First-principles data

| formula | symmetry | case | theory | remark | result | experimental value |
|---|---|---|---|---|---|---|
| Ti4In3 | P6/mmm | - | optB88-vdW | - | average DOS within approximately ±0.2 eV of the Fermi level 0.603 states/eV per atom | - |
| AcSCl | F-43m, cubic | +1% biaxial strain in the (111) plane, other dimensions held | HSE06 | without LO-TO splitting | highest Γ-point phonon frequency 214 cm-1 | - |
| B4 MgSe | - | -3% biaxial strain in the (10-10) plane | PET-OMat-S (machine-learned potential) | without LO-TO splitting | highest Γ-point phonon frequency 292 cm-1 | - |
| hcp Pb | P63/mmc | started as C2/m | r2SCAN | - | average DOS within approximately ±0.2 eV of the Fermi level 0.529 states/eV per atom; avg. Fermi velocity vF 12.09 10⁵ m/s; shear modulus (VRH average) 11.15 GPa; Hill-averaged Young's modulus 30.89 GPa; polycrystalline Poisson's ratio ν (Hill average) 0.385; longitudinal wave speed cL in a polycrystal 2.314 km s⁻¹ | Pb (Fm-3m): shear modulus 5.59 GPa (293 K, typical value), Poisson's ratio 0.446 (polycrystal, 291 K, cast), longitudinal speed of sound 2.16 km/s (polycrystal, 295 K); Pb (fcc, Fm-3m): Young's modulus 16 GPa (298 K) |
| SnCuY | P6₃mc, hexagonal | on the lattice of ZrCuSn | PBEsol | - | lowest q = 0 optical phonon frequency ν_opt (minus sign if imaginary) 124.0 cm-1 | - |
| LiAuTiMg | F-43m, cubic | - | rVV10 | - | theoretical lowest direct band-gap energy E_dir 0.498 eV | - |
| MnO₂ | Pnnm, orthorhombic | at 4.5 GPa | r2SCAN | without LO-TO splitting | highest Γ-point phonon frequency 810 cm-1 | MnO2 (lambda, delithiated spinel, Fd-3m) at ambient pressure: highest zone-centre phonon 640 cm⁻¹ (powder, ex situ Raman mapping) |
| ZnHgTe₂ | P-4m2, tetragonal | -1.5% biaxial strain in the (001) plane | r2SCAN | - | theoretical energy gap 0.46 eV | - |
| NbTaAs₂O₁₀ | Amm2, orthorhombic | - | N12 | - | theoretical energy gap 3.20 eV | - |
| FeRh3AlGa | I4/mmm | - | PBEsol+SOC | - | net spin moment 0.69 μB/atom | - |
| Zr₃Zn | P-6m2, hexagonal | - | PET-OMat-S (machine-learned potential) | - | volume per atom 21.8 A^3/atom | - |
| InCuY | P6₃/mmc, hexagonal | - | r2SCAN | - | average DOS within approximately ±0.2 eV of the Fermi level 0.523 states/eV per atom; shear modulus (VRH average) 44.03 GPa; Hill-averaged Young's modulus 111.0 GPa; C11 155.0 GPa; C12 64.59 GPa; C13 47.42 GPa | - |
| Sc3AlSi2 | Immm | +1.12% shear strain between [100] and [010] | optPBE-vdW | - | average DOS within approximately ±0.2 eV of the Fermi level 0.612 states/eV per atom; ΔE vs. the undeformed cell 0.720 meV per atom; shearing stress (τ) 1.083 GPa | - |
| HfBaSb₂ | R-3m, rhombohedral | - | PBEsol | - | θD from elastic constants 201.8 K | - |
| Cu₃Ni | P4/mmm, tetragonal | - | r2SCAN | - | intrinsic resistivity at 300 K 3.0 μΩ-cm | Cu0.75Ni0.25 (alloy, Fm-3m): resistivity 30.6 μΩ cm (polycrystal, 293 K, annealed, nominal composition) |
| TiSc₂N₃ | Immm, orthorhombic | - | PET-OMAD-S (machine-learned potential) | - | volume per atom 10.4 A^3/atom | - |
| InZn₂AgO₄ | I-42m, tetragonal | -3% uniaxial strain along [110] | PET-MAD-S 1.6 (machine-learned potential) | - | volume per atom 13.6 A^3/atom | - |
| AlV₂ | Cmcm, orthorhombic | at 9 GPa | BLYP | - | volume per atom 13.8 A^3/atom | - |
| CuCoMn₃Zr | R3m, rhombohedral | - | LDA | - | theoretical energy gap 0.00 eV | - |
| HfSiGe₂O₈ | Pmmm, orthorhombic | - | PBEsol | - | lowest q = 0 optical phonon frequency ν_opt (minus sign if imaginary) 82.64 cm-1; orientationally averaged electronic relative permittivity εr,∞ 4.532; static refractive index n(0) averaged over directions 2.129 | - |
| Ga₇N₃Sb₃As | P1, triclinic | - | r2SCAN | - | alloy formation enthalpy from the R3 parent compounds Ga₇N₃As₄ and Ga₇N₃Sb₄ 13.53 meV per atom | - |
| Rh₃Si | P4/mmm, tetragonal | - | MACE-MPA-0 (machine-learned potential) | - | K0 239 GPa | - |
| VS₂ | R-3m, rhombohedral | -1.6% biaxial strain in the (0001) plane | HSE06+D3(BJ) | - | lowest q = 0 optical phonon frequency ν_opt (minus sign if imaginary) 268.4 cm-1 | - |
| Al₃InP₃Sb | R3m, rhombohedral | - | PET-OMAD-S (machine-learned potential) | - | volume per atom 23.6 A^3/atom | - |